First-principles data

HSE06 run on Li2CaAt4 (C2/m) finished: calculated band-gap energy = 3.58 eV
r2SCAN run on tetragonal AgAl4 (I4/m, #87) finished: Ag 4d partial density of states at the Fermi level per eV per Ag atom = 0.073, Al 3p partial density of states at the Fermi level per eV per Al atom = 0.23
r2SCAN run on tetragonal MnFeAl2 (P4/mmm, #123) finished: magnetic moment = 0.00 μB/atom; vs observed: MnFeAl2 (alloy, Pm-3m): saturation moment per atom = 0.44 μB (2 K, SQUID)
r2SCAN shifted to the HSE06 gap run on tetragonal CsSrNp2O7 (P4/mmm, #123) finished: RI at 589 nm (polarization ⊥ c) = 2.56, n (E ∥ c, λ = 589 nm) = 2.09
r2SCAN run on orthorhombic LaSbO2Se (Cmcm, #63) finished: C11 = 188 GPa, C12 = 51.8 GPa, C13 = 51.9 GPa, C22 = 105 GPa, C23 = 45.5 GPa, C33 = 224 GPa
r2SCAN run on tetragonal HfNb2Ga2 (P4/mbm, #127) finished: average interband contribution to Im(ε) in the 800–2500 nm range = 24
r2SCAN with spin–orbit coupling run on orthorhombic Sr4RhNbO8 (Cmmm, #65) finished: r²SCAN bandgap including SOC = 1.73 eV
r2SCAN+U+rVV10 run on monoclinic In2VCl2F2 (C2/m, #12) finished: electron effective mass m* (in-plane) = 0.46 mₑ, electron effective mass for density of states calculations = 1.9 mₑ, NC (300 K) = 6.8e+19 cm⁻³, energy of the next same-spin conduction band above the lowest conduction band = 0.55 eV, effective mass of holes = 5.1 mₑ, in-plane hole mass = 4.2 mₑ